At the PBEsol level, Cl substituting for Br (5-fold site) in Na2FeBr4 (Cmmm) (12.5% Cl) shows a density of states within about 0.4 eV of the Fermi level of 0.466 states/eV per atom, a spin polarisation near the Fermi level of -99.98 %, a net spin moment of the cell of 8 μB and a largest spin moment on one atom of 3.512 μB.
According to v2-sregTM, the CaRhSb$_{2}$(101) surface (No. 129) (film 7.9 angstroms in thickness) (remark: doubtful) has a density of states within about 0.2 eV of the Fermi level of 0.248 states/eV per atom.
According to r2SCAN+rVV10, Fe substituting for Cu (site 2 of 5) in Y$_{2}$Cu$_{7}$Al (No. 115) (on 1 of 28 sublattice sites) has a density of states within about 0.4 eV of the Fermi level of 0.517 states/eV per atom, a spin polarisation near the Fermi level of -5.97 % and a largest spin moment on one atom of 2.960 μB.
According to PBEsol, the Y$_{3}$PtAl$_{3}$Si$_{2}$(10$\bar{1}$0) surface (No. 189) (film 11.8 angstroms in thickness) has a work function of 3.01 eV.
According to PBEsol+SOC, a (0001) slab of CoNi$_{2}$ (film thickness ~12 Å, {111}-oriented with respect to the parent cubic axes, Pt in place of the outermost Ni) has a work function of 5.32 eV.
At the PBEsol+DMFT level, the Mn$_{2}$NiAl$_{3}$(110) surface (No. 123) (film 7.8 angstroms in thickness) shows a largest lasting moment of a d shell in the paramagnet of 3.327 μB and a largest instantaneous moment of a d shell of 3.504 μB.
According to PBEsol, Ga substituting for Si (3-fold site) in Hf3Cu4Si4 (C2/m) (1 in 12) has a substitution energy of 0.39 eV.
According to PBEsol+DMFT, the TiNb$_{2}$Cu(110) surface (No. 99) (film 4.6 angstroms in thickness) has a largest lasting moment of a d shell in the paramagnet of 0.188 μB, a largest instantaneous moment of a d shell of 1.787 μB and a mass enhancement of the quasiparticles of 1.160.
According to HSE06, C substituting for N (next to 1 Hf and 5 Zr) in ordered Hf$_{0.5}$Zr$_{1.5}$N (No. 38) (on 1 of 8 sublattice sites) has a substitution energy of 1.77 eV.
At the HSE06 level, La$_{2}$Co$_{4}$SiGeN$_{2}$ (No. 38) (remark: doubtful) shows an energy of formation of -0.63 eV per atom.
At the optPBE-vdW level, Sc$_{2}$Rh$_{4}$ZnSn (No. 166) shows a density of states within about 0.2 eV of the Fermi level of 0.217 states/eV per atom.
At the N12 level, the (110) surface of Sc2IrPt (P4/mmm) (6.8 Å film) shows a theoretical band gap of 0.00 eV.
According to PBEsol, the Y$_{3}$Au$_{5}$(10$\bar{1}$0) surface (No. 189) (film 18.9 angstroms in thickness) has a surface energy of 1.37 J/m².
At the r2SCAN+SOC level, Bi substituting for Si (next to 1 Co, 7 Sc and 1 Si) in Sc$_{2}$CoSi$_{2}$ (No. 12) (with 25% bismuth) shows a density of states within about 0.4 eV of the Fermi level of 0.600 states/eV per atom.
At the HSE06 level, Pd$_{3}$Tl$_{2}$Se$_{2}$ (No. 166) shows an elastic constant C33 of 61.16 GPa, an elastic constant C44 of 17.75 GPa, a Poisson's ratio (Hill average) of 0.384, a longitudinal speed of sound in a polycrystal of 2.616 km/s, a transverse speed of sound in a polycrystal of 1.134 km/s and an elastic Debye temperature of 137.8 K.
At the r2SCAN level, the ordered Hf$_{0.2}$Zr$_{0.8}$Zn(110) surface (No. 123) (film 9.3 angstroms in thickness) shows a theoretical band gap of 0.00 eV.
At the PBEsol level, a neutral W vacancy (next to 7 Nb and 1 W) in Nb$_{13}$W$_{3}$ (No. 38) (supercell of 32 atoms) shows a density of states within about 0.4 eV of the Fermi level of 1.132 states/eV per atom.
According to rev-vdW-DF2, an isolated sheet of WSTe (No. 186) (layer number N = 1) has a mean distance to the nearest neighbour of 2.533 Å, a height between the outermost atoms of 3.403 Å and a lattice constant a of 3.347 Å.
According to optB88-vdW, the La$_{2}$AsSe(110) surface (No. 123) (film 6.1 angstroms in thickness) has a work function of 2.95 eV.
According to r2SCAN, Pt$_{8}$Ag (No. 139) has a density of states within about 0.2 eV of the Fermi level of 1.127 states/eV per atom.
According to PBEsol, Ba8AuAg3 (R-3m) has a density of states within about 0.4 eV of the Fermi level of 1.033 states/eV per atom.
As measured, LaScO3 (Pnma) has a band gap of 6.0 eV (onset of optical conductivity). At the LDA level, LaScO$_{3}$ (No. 187) shows a theoretical band gap of 1.39 eV.
According to AM05, the Pd$_{7}$SnP$_{2}$(110) surface (No. 69) (film 7.9 angstroms in thickness) has a density of states within about 0.2 eV of the Fermi level of 0.414 states/eV per atom.
According to MACE-MPA-0 (machine-learned potential), Sc$_{2}$TiB$_{6}$ (No. 191) has a shear modulus (Hill average) of 190.1 GPa, a Young's modulus (Hill average) of 434.5 GPa, an elastic constant C11 of 518.1 GPa, an elastic constant C12 of 60.61 GPa, an elastic constant C13 of 80.94 GPa and an elastic constant C33 of 361.9 GPa.
At the r2SCAN+rVV10 level, cubic Cs$_{2}$NaFeCl$_{6}$ shows a net moment of 0.50 μB per atom.
According to TASK, an isolated sheet of SnAt$_{2}$ (No. 186) (layer number N = 1) has an ionization potential of 5.58 eV.
At the MACE-MPA-0+D3(BJ) (machine-learned potential) level, CrTe2I (C2/m) (remark: doubtful: it relaxed to a cell whose proportions differ from the given one's by over 8%) shows a bulk modulus of 24 GPa.
According to PET-OMat-S (machine-learned potential), RuNi4 (Immm) has a volume of 11.4 Å³ per atom.
According to r2SCAN+rVV10, an isolated sheet of CrGa$_{2}$S$_{4}$ (No. 164) (layer number N = 1) (remark: doubtful) has a cleavage energy of 0.28 J/m².
At the BLYP level, BaAs2O6 (C2/c) shows a theoretical widest gap near the Fermi level of 3.339 eV and a theoretical gap between filled and empty levels of 3.339 eV.
At the HSEsol level, the Ba$_{2}$CN$_{2}$Br$_{2}$(010) surface (No. 12) (film 6.9 angstroms in thickness) (remark: doubtful: it includes the strain energy of another functional's geometry) shows a surface energy of 0.35 J/m².
At the PBEsol level, In substituting for Zr in WC-type ZrTe (on 1 of 18 sublattice sites) shows a density of states within about 0.4 eV of the Fermi level of 0.342 states/eV per atom.